Crystal  Symmetry  Case  Theory  Remark  Result  observed
zinc-blende aluminum phosphide  F-43m  +1.6% (110) biaxial strain  HSE06@PBE  -  theoretical E_gap 2.19 eV  unstrained AlP (zincblende, F-43m): band gap 2.45 eV (298 K, indirect)
Al6Cu  R-3  -  DFT (PBEsol)  -  electronic density of states near the Fermi level (within about 0.2 eV) 0.377 states/eV per atom  -
scheelite hafnium germanate  -  -  PET-OMAD-S (machine-learned potential)  -  B0 228 GPa  bulk modulus 242 GPa (high-pressure angle-dispersive powder X-ray diffraction)
Al2InP2As  I-4m2  -  PET-OMat-S (machine-learned potential)  -  ΔHf -0.44 eV atom⁻¹  -
AuCu3-type YIn3  Pm-3m  -1.5% biaxial strain in the (001) plane  DFT (PBEsol)  -  electronic density of states near the Fermi level (within about 0.2 eV) 0.448 states/eV per atom; polarization-averaged intraband plasma energy 6.451 eV; bare in-plane plasma frequency ωp,ab 6.570 eV; free-carrier plasma energy in the c direction 6.205 eV; mean ρ0 × λ over crystal directions 11.06 10⁻¹⁶ Ω m²; product of resistivity and electron mean free path in the ab plane 10.66 10⁻¹⁶ Ω m²  -
MgAuSb  F-43m  -  WC  doubtful  electronic density of states near the Fermi level (within about 0.4 eV) 0.171 states/eV per atom  -
ZnMg2O3  I4/mmm  +2.25% (001) biaxial strain  PBE+D3(BJ)  -  electron band mass 0.29 m0  -
TiPdSi  P4/nmm  -  MACE-MPA-0 (machine-learned potential)  without LO-TO splitting  maximum zone-center phonon frequency (no LO-TO splitting) 355 cm-1  -